When Ru3B [R-3c, No. 167] is calculated with r2SCAN, the density ρ is 10.64 g/cm3, the cohesive energy is 6.12 eV atom⁻¹ and the N(E_F) is 1.235 per eV per atom.
When CsCl-type VMn is calculated with OFR2, the magnetic moment is 0.00 Bohr magnetons per atom.
When FeRhO3 [P6_3/mmc, No. 194] is calculated with r2SCAN+U, the density ρ is 6.43 g/cm3 and the signed distance to the hull of all other phases (positive above) is 15 meV atom⁻¹.
We ran r2SCAN+rVV10 on germanium carbide [P-3, No. 147] (remark: the magnetic order is undecided) and found that its magnetic moment is 0.03 Bohr magnetons per atom.
When Li3BaHoO4 [Pnma, No. 62] is calculated with r2SCAN, the enthalpy of formation is -2.65 eV atom⁻¹.
When ScMnAl2Si2 [P6_3/mmc, No. 194] is calculated with r2SCAN, the maximum on-site magnetic moment is 1.28 μ_B, the saturation magnetization is 0.01 T, the absolute DOS spin polarization at E_F is 24 % and the energetic preference for ferromagnetism over the lowest-lying alternative ordering is -16 meV per magnetic atom.
When LiCuMnGeO4 [I-4] (start: HSE06) is calculated with DFT (HSE06), the HSE06 starting-point band gap for G0W0 is 1.81 eV.
When Tc2ZnSi3 [C2, No. 5] is calculated with r2SCAN, the magnetic moment is 0.00 Bohr magnetons per atom.
In the lab, Mg3N2 (Ia-3) shows a band gap of 2.8 eV. We ran r2SCAN on Mg3N2 [Pn-3m] (no spin) and found that its calculated E_g^dir is 1.82 eV.
When Bi4Te5 [P-3m1, No. 164] is calculated with r2SCAN+rVV10, the density ρ is 7.76 g/cm3, the signed distance to the hull of all other phases (positive above) is 0 meV atom⁻¹, the cohesive energy is 2.77 eV atom⁻¹ and the N(E_F) is 0.02 per eV per atom.
Measurements on VO (Fm-3m) find a density of 5.758 g/cm³. When VO [C2/m] is calculated with r2SCAN+U, the density ρ is 5.22 g/cm3, the signed distance to the hull of all other phases (positive above) is 128 meV atom⁻¹ and the N(E_F) is 0.13 per eV per atom.
When Y2Mg4C3Se [P2/c, No. 13] is calculated with r2SCAN, the magnetic moment is 0.00 Bohr magnetons per atom.
We ran r2SCAN on Cs2SrSnI6 [P2_1/c, No. 14] and found that its enthalpy of formation is -1.48 eV atom⁻¹.
We ran r2SCAN+U on Lu2Cu2O7 [Fd-3m] and found that its density ρ is 8.23 g/cm3, its signed distance to the hull of all other phases (positive above) is 179 meV atom⁻¹ and its N(E_F) is 0.32 per eV per atom.
We ran r2SCAN on MnZrN2 [P3m1, No. 156] and found that its bulk modulus is 177 GPa.
When SrCuScF6 [P-1, No. 2] is calculated with r2SCAN, the enthalpy of formation is -3.54 eV atom⁻¹.
When the (011) surface of MnFeAs [Cmc21] is calculated with r2SCAN, the surface energy per unit area is 0.87 J m-2.
We ran r2SCAN on the (110) surface plane of chalcopyrite magnesium silicon arsenide and found that its surface energy per unit area is 0.73 J m-2.
When Lu2SnO4 [P2_1/c, No. 14] is calculated with r2SCAN+rVV10, the enthalpy of formation is -3.14 eV atom⁻¹.
When LaCoHf2N4 [Cmcm, No. 63] is calculated with PET-OMat, harmonic, on a structure that the potential relaxed and DFT didn't, the lowest Γ-point optical phonon frequency from a machine-learned potential (negative if imaginary) is 66 cm^-1, the ML-potential frequency of the top Gamma-point phonon excluding the LO shift is 645 cm^-1, the MLIP-predicted frequency of the softest cell-doubling mode (negative for an unstable mode) is -11 cm^-1 and the highest phonon wavenumber calculated with a machine-learning force field is 648 cm^-1.
We ran r2SCAN on FePdAu2 [P4/mmm, No. 123] and found that its magnetic moment is 0.00 Bohr magnetons per atom.
We ran r2SCAN on Ba4Zn3Fe2Si3O16 [P2_1, No. 4] and found that its enthalpy of formation is -2.63 eV atom⁻¹.
When W2FeSn [Pmmm, No. 47] is calculated with r2SCAN, the density ρ is 12.53 g/cm3, the signed distance to the hull of all other phases (positive above) is 91 meV atom⁻¹, the cohesive energy is 5.87 eV atom⁻¹ and the N(E_F) is 0.50 per eV per atom.
When NiPd5 [C2/m] is calculated with r2SCAN, the maximum on-site magnetic moment is 1.26 μ_B, the saturation magnetization is 0.35 T, the absolute DOS spin polarization at E_F is 64 % and the energetic preference for ferromagnetism over the lowest-lying alternative ordering is 54 meV per magnetic atom.